- Al2AsSb in P-4m2, +1% biaxial strain in the (001) plane: DFT-PBE volume per atom 27 A^3/atom
- fcc elemental silver: DFT (LDA) ⟨v$_{F}$⟩ 14.34 10⁵ m/s, G$_{H}$ 38.48 GPa, VRH Young's modulus 105.7 GPa, elastic stiffness coefficient c$_{11}$ 166.9 GPa, elastic stiffness coefficient c$_{12}$ 126.0 GPa, elastic stiffness coefficient c$_{44}$ 58.69 GPa [experiment: shear modulus = 30 GPa (fcc), Young's modulus = 75.8 GPa (fcc), C11 = 124 GPa (fcc, 298 K), C12 = 93.67 GPa (fcc, single crystal, 300 K), C44 = 46.5 GPa (single crystal, 300 K)]
- sodium strontium tin oxide (NaSrSn$_{2}$O$_{6}$) in Cmmm: MACE-MPA-0 (machine-learned potential) G$_{H}$ 58.59 GPa, VRH Young's modulus 148.2 GPa, isotropic Poisson ratio (VRH) 0.265, aggregate compressional wave velocity V$_{P}$ 5.790 km/s, polycrystalline transverse sound velocity 3.276 km/s, elastic Debye temperature θ$_{D}$ 455.5 K
- ordered GaAs$_{0.8}$Sb$_{0.2}$ in Cm, +4.5% uniaxial deformation along [010]: DFT-PBEsol E$_{strained}$ − E$_{unstrained}$ 14.11 meV atom⁻¹, tension-positive uniaxial stress 4.062 GPa
- TiNb$_{2}$CN$_{2}$ in P3m1: DFT-r2SCAN E$_{f}$ -1.2 eV/atom
- SrCu4As2 in R-3m, -2% biaxial strain in the (0001) plane: DFT-PBEsol volume per atom 16 A^3/atom [experiment: unstrained SrCu4As2 (R-3m): volume = 17.08 Å³/atom (diffraction)]
- CrS2, sheet: DFT-PBE VBM depth below vacuum 5.9 eV
- TaWS$_{3}$Se in P3m1: rSCAN theoretical E$_{g}$ 0.0 eV
- GaB3SbAs3 in Ima2: DFT-PBE (remark: doubtful: the gap is so narrow that the bands may be inverted) hole effective mass (harmonic mean over directions) 0.192 m₀
- lithium gallium vanadium oxide (Li$_{2}$GaVO$_{4}$) in C2/m: PET-OMat-S (machine-learned potential) (remark: without LO-TO splitting) ω$_{max}$(Γ) 575 cm⁻¹
- SnPtS$_{2}$Se$_{2}$, sheet, strained +2.4% along both in-plane axes: PW91 theoretical E$_{g}$ 1.0 eV
- NbWS4 in P-6m2, +0.5% biaxial strain in the (0001) plane: PBE+D3(BJ) lowest ω$_{opt}$(Γ) (< 0 if imaginary) 27.34 cm⁻¹
- nickel monosilicide in Pmmn, -2.4% uniaxial deformation along [010]: DFT-PBE electronic DOS in a window of about ±0.2 eV centered on the Fermi energy 0.301 states/eV per atom, ⟨v$_{F}$⟩ 5.546 10⁵ m/s, E$_{strained}$ − E$_{unstrained}$ 0.088 meV atom⁻¹, tension-positive uniaxial stress -0.005 GPa
- wurtzite boron monoarsenide: DFT-PBEsol bulk elastic modulus 141 GPa [experiment: BAs (cubic, F-43m): bulk modulus = 148 GPa]
- scandium zinc aluminum carbide (ScZnAlC$_{2}$) in P$\bar{4}$m2, P = 4 GPa: DFT-PBEsol (remark: without LO-TO splitting) ω$_{max}$(Γ) 583 cm⁻¹
- Al2Ag3In3 in P-6m2, on the lattice of Mg2Ag3In3: BLYP electronic DOS in a window of about ±0.2 eV centered on the Fermi energy 0.411 states/eV per atom